Calculated properties

We ran WC on Ti3RuNiCu (P4mm) and found that its electronic density of states near the Fermi level (within about 0.4 eV) is 1.060 states/eV per atom.

We ran LDA on In2Ga3P2As3 (Imm2, No. 44) (remark: doubtful: it includes the strain energy of another functional's geometry) and found that its ΔH_f is -0.26 eV per atom.

When InGa4As5 (Imm2, No. 44) is calculated with optB88-vdW (remark: doubtful: it includes the strain energy of another functional's geometry), the ΔH_f is -0.29 eV per atom.

We ran LDA on InAlSb2 (P-4m2) and found that its atomic volume is 31.2 Å3/atom.

We ran PET-OMAD-S (machine-learned potential) on hexagonal close-packed elemental ruthenium (uniaxially strained by +1.5% along [11-20]) and found that its atomic volume is 13.4 Å3/atom. In experiments on unstrained Ru (P63/mmc), the volume is 13.55 Å³/atom (diffraction).

We ran r²SCAN on ZnCd3Te3S (Cm) and found that its lowest optical phonon frequency at Γ (imaginary shown as negative) is 42.32 1/cm.

We ran PBEsol on caesium bismuth bromide (P-3m1, No. 164) (biaxially strained by +3% in the (0001) plane) and found that its atomic volume is 39.5 Å3/atom. Measurements on unstrained Cs3Bi2Br9 (P-3m1) find a volume of 38.79 Å³/atom (diffraction).

When LiNaMoSe4 (I-4) is calculated with LDA (remark: doubtful: it relaxed to a cell whose proportions differ from the given one's by over 8%; without LO-TO splitting), the highest-frequency Γ mode without LO–TO splitting is 366 1/cm.

When NaLaAuSb (F-43m) is calculated with HSE06, the calculated minimum direct energy gap is 0.642 eV.

When magnesium monosulfide (P42/mnm, No. 136) (biaxially strained by +1% in the (110) plane) is calculated with mBJ, the calculated band gap is 4.98 eV.

We ran PBEsol on MgCdZnS3 (R3m, No. 160) (uniaxially strained by +1% along [11-20]) and found that its static k value is 8.6.

When Sc2Ti2O7 (C2/m, No. 12) (with the lattice vectors of Sc2Si2O7) is calculated with G0W0+BSE, the exciton binding energy (lowest direct state) is 0.633 eV, the spectral position of the lowest-energy bright exciton is 5.176 eV and the n at 589 nm including e–h interaction is 2.179.